DFT results

We ran BLYP on Ba2SeH2 [P-3m1] (remark: without LO-TO splitting) and found that its highest-frequency Γ mode without LO–TO splitting is 737 cm⁻¹.
When a fluorine-on-oxygen substitution (F_O) (site 6 of 12) in γ-CuMoO₄ (substitution level 1/24) is calculated with DFT-PBEsol, the calculated gap between the highest occupied and lowest unoccupied levels is 0.000 eV.
We ran DFT-r2SCAN on Ti₃MoC₃N [R3m] and found that its cell length a is 3.043 angstrom and its lattice parameter c is 29.91 angstrom.
We ran DFT-r2SCAN on a neutral bromine-site vacancy (V_Br) in MoOBr₄ [I4] (30-atom simulation cell) and found that its calculated widest band gap in the vicinity of the Fermi level is 0.684 eV and its calculated gap between the highest occupied and lowest unoccupied levels is 0.000 eV.
When Hf₅CoZn₄ [P4/mmm] is calculated with SevenNet-l3i5 (machine-learned potential) (remark: doubtful: it relaxed to a cell whose proportions differ from the given one's by over 8%), the arithmetic mean of the Voigt and Reuss shear moduli is 22.59 GPa, the E_Hill is 63.91 GPa, the elastic constant C11 is 159.0 GPa, the elastic constant C12 is 108.3 GPa, the elastic constant C13 is 114.7 GPa and the elastic constant C33 is 134.0 GPa.
When a sheet of CdI2-type SiS2 [P-3m1] (3 layers) is calculated with rVV10, the ionization potential (IP) is 6.61 eV.
We ran r2SCAN+SOC on a neutral tungsten-site vacancy (V_W) (site 3 of 3) in ordered W₀.₇₅Mo₀.₂₅Ru₃ [Pmm2] (relative to the pure elements, supercell of 32 atoms) (remark: doubtful: it includes the strain energy of another functional's geometry) and found that its ΔEf is 3.29 eV.
We ran WC on the (010) surface of Ge5S2SeTe2 [Cm] (7.9 Å film) (remark: doubtful: it includes the strain energy of another functional's geometry) and found that its surface energy σ is 0.27 J/m².
We ran mBEEF on the GeSiC(1 1 0) surface [I4₁md] (5.9 Å thick layer) and found that its work function φ is 5.31 eV.
We ran HLE17 on the (001) surface of TlAt [Fm-3m] (14.0 Å film) and found that its E_vac − E_CBM is 3.28 eV.
We ran r2SCAN+rVV10 on the (11-20) surface of LaSF [P-6m2] (16.4 Å film) and found that its ionization potential (IP) is 5.32 eV.
When CsSrF₃ [R-3c] is calculated with DFT (LDA), the calculated widest band gap in the vicinity of the Fermi level is 6.128 eV and the calculated gap between the highest occupied and lowest unoccupied levels is 6.128 eV.
We ran PET-OMat-S (machine-learned potential) on P substituting for B in cubic BAs [F-43m] (1 in 27) and found that its energy of substitution is 2.15 eV.
In the lab, undoped Ag2CdSiS4 (Pmn21) shows a band gap of 2.56 eV (powder, diffuse reflectance). We ran DFT-PBEsol on V substituting for Ag in Ag2CdSiS4 [Pmn21] (1 in 8) and found that its calculated widest band gap in the vicinity of the Fermi level is 0.841 eV and its calculated gap between the highest occupied and lowest unoccupied levels is 0.000 eV.
When the NaHgF₃(11-20) surface [R3c] (5.9 Å thick layer) is calculated with r2SCAN+D3(BJ)-ATM, the E_vac − E_CBM is 4.63 eV.
When SrAl2Ge2O8 [P-3] is calculated with PBE0, the calculated widest band gap in the vicinity of the Fermi level is 6.481 eV and the calculated gap between the highest occupied and lowest unoccupied levels is 6.481 eV.